Simulation summary

germanium monoselenide (GeSe), 2D sheet, +6% uniaxial strain along a shortest lattice vector, other dimensions held | HSE06@PBE | calculated band gap 1.4 eV
V2Mo2Ge3Si5 (Amm2), on the lattice of Nb2Mo2Ge3Si5 | LDA (VWN) | calculated band gap 0.0 eV
cubic CaTiO3 (Pm-3m) | GW (G0W0@PBEsol) | calculated band gap 3.5 eV; vs expt.: CaTiO3 (Pnma): band gap = 3.4 eV (ceramic, approximate)
caesium bismuthide (Cs$_3$Bi) (Fm$\bar{3}$m) | GW (G0W0@PBE) | calculated band gap 1.1 eV; vs expt.: band gap = 0.55 eV (β)
In2Ga2P3Sb (Amm2), +1.5% shear strain between [001] and [010] | HSE06 hybrid DFT (remark: doubtful: the step to a band edge, which was taken from another method's bands, may not hold here) | calculated band gap 0.0 eV
rutile stannic oxide (P4$_2$/mnm), +1.5% biaxial strain in the (110) plane | r2SCAN meta-GGA (remark: doubtful: two programs disagree under PBEsol) | calculated band gap 1.4 eV; vs expt.: unstrained SnO2 (rutile, P42/mnm): band gap = 3.7 eV
magnesium hafnate (MgHfO$_3$) (P4mm) | optB88-vdW | calculated band gap 2.2 eV
monoclinic GaAlO$_3$, -1.5% uniaxial strain along [010] | DFT (PBEsol) | calculated band gap 3.0 eV; vs expt.: GaAlO3 (alloy, R-3c): band gap = 6.45 eV (film, XPS energy-loss onset)
Ga$_2$AlPAs$_2$ (P3m1), +2.4% uniaxial strain along [0001], other dimensions held | GLLB-SC | calculated band gap 1.3 eV
TiNF (F-43m), on the lattice of HfNF | GW (G0W0@PBE) | calculated band gap 2.3 eV
In$_3$GaN$_4$ (P$\bar{4}$3m) | HSE06 hybrid DFT | calculated band gap 1.0 eV
ScGa$_2$AlO$_6$ (R3) | r2SCAN0 | calculated band gap 7.0 eV
HfTaN2 (P-6m2) | DFT (PBE) | calculated band gap 0.0 eV
bismuth monotelluride (BiTe) (R$\bar{3}$m) | DFT (PBE) | calculated band gap 0.0 eV
Zr$_2$Ge$_2$SeO (P4mm), on the lattice of Zr2Ge2SO | HSE06 hybrid DFT | calculated band gap 0.0 eV
Ti4AlC2Sn (P-6m2) | PBE+SOC | calculated band gap 0.0 eV